Calculated properties

Task: estimate the LAK result for cubic europium hexaboride in Pm-3m.
Answer: formation energy -0.51 eV/atom

Q: What does r²SCAN+D3 give for brown phase BaNd₂CuO₅?
A: The volume is 14.5 Å³/atom.
Experimentally, it has a volume of 14.52 Å³/atom (diffraction).

Q: What does DFT-PBE give for tetragonal K₃NaSn₃Se₈ in P4/nbm?
A: The calculated least direct gap is 1.45 eV.

Q: What does HSE06+D3 give for hexagonal lanthanum oxysulphide?
A: The volume is 19.0 Å³/atom.
When La2O2S (P-3m1) is measured, the volume is 19.70 Å³/atom (diffraction).

Q: What does DFT-PBE give for perovskite holmium orthocobaltite?
A: The volume is 10.4 Å³/atom.
Measurements on it find a volume of 10.27 Å³/atom (diffraction).

Q: What does PBE0 give for orthorhombic LaRh in Cmcm?
A: The volume is 23.6 Å³/atom.

Task: estimate the revTPSS result for rhombohedral thallium bismuth ditelluride in R-3m.
Answer: volume 34.9 Å³/atom

Task: estimate the DFT-PBE result for C14 LaOs₂.
Answer: lattice constant a 5.375 Å and lattice constant c 9.292 Å
Experiment gives it a = 5.419, c = 9.083 Å (MgZn2 type (C14)).

Q: What does vdW-DF2 give for L12 YPt3 in Pm-3m?
A: The volume is 19.4 Å³/atom.
Measurements on YPt3 (Pm-3m) find a volume of 16.93 Å³/atom (diffraction).

Task: estimate the LAK result for zabuyelite (Li2CO3) in C2/c.
Answer: calculated least direct gap 6.03 eV
In the lab, it shows an optical gap of 7.5 eV (roughly, between 7.1 and 7.6 eV by the onset's assumed shape, at 295 K, by reflection electron energy loss spectroscopy).

Task: estimate the RPBE result for cubic Co₂FeSi in Fm-3m.
Answer: net magnetic moment 1.41 μB/atom
In experiments on it, the saturation moment per atom is 1.5 μB (Heusler L2_1, low temperature magnetometry).

Q: What does revTPSS give for zinc blende cadmium(II) telluride (remark: without LO-TO splitting)?
A: The highest zone-center phonon frequency is 132 cm-1.
As measured, CdTe (F-43m) has a highest zone-centre phonon of 141 cm⁻¹ (Raman scattering).

Task: estimate the PBE0 result for hafnium tin carbide MAX phase in P6₃/mmc.
Answer: volume 17.3 Å³/atom

Task: estimate the PBE0 result for monoclinic protonated trititanate in C2/m.
Answer: formation energy -2.61 eV/atom

Q: What does PBE0 give for cubic silver metaantimonate in Fd-3m?
A: The calculated band gap is 2.88 eV.
Measurements on it find a band gap of 2.3 eV (powder, spectroscopic ellipsometry).

Q: What does r²SCAN0 give for scheelite-type strontium tungsten oxide (remark: of the electrons alone, at long wavelengths)?
A: The refractive index is 1.77 and the birefringence is 0.00499.
Measurements on it find a refractive index of 1.8618 (at 589 nm, in the basal plane).